compound & symmetry & case & functional & remark & result & experiment \\
\hline
SrMg2Au4Al & R-3m & (10-10) surface, 5.2 Å film & PBEsol & - & surface energy per unit area 0.9 J m⁻² & - \\
ordered ZrSe0.75S0.25 & No. 5 & - & SevenNet-0+D3(BJ) (machine-learned potential) & - & aggregate shear-wave velocity V_S 2.414 km/s; θ_D from elastic constants 301.9 K & - \\
chalcopyrite AgAlS2 & I-42d & - & MS0 & - & theoretical largest energy gap near the Fermi level 2.537 eV; theoretical energy gap between occupied and unoccupied states 2.537 eV & band gap = 3.13 eV (single crystal, room-temperature gap) \\
FePt3 & P4/mmm & Sb substituting for Fe, 1 in 8 & SevenNet-l3i5 (machine-learned potential) & - & substitution energy E_sub 0.0 eV & - \\
Ni-Au-Ag compound NiAu4Ag & No. 123 & neutral He_i center, 24-atom simulation cell & PBEsol & - & density of states within about 0.4 eV of the Fermi energy 0.604 states/eV per atom & - \\
Sc6SnGeS4 & No. 12 & - & WC & - & density of states within about 0.4 eV of the Fermi energy 0.553 states/eV per atom & - \\
yttrium scandium indium nitride Y2Sc2In3N7 & No. 12 & neutral V_Y center, 42-atom simulation cell & WC & doubtful: the moment doesn't fit the electron count, so bands are partly filled on this k-mesh & theoretical largest energy gap near the Fermi level 0.903 eV; theoretical energy gap between occupied and unoccupied states 0.000 eV & - \\
W-Mn compound WMn2 & No. 227 & Fe_Mn center, sublattice concentration 1/16 & OFR2 & - & density of states within about 0.4 eV of the Fermi energy 1.260 states/eV per atom & - \\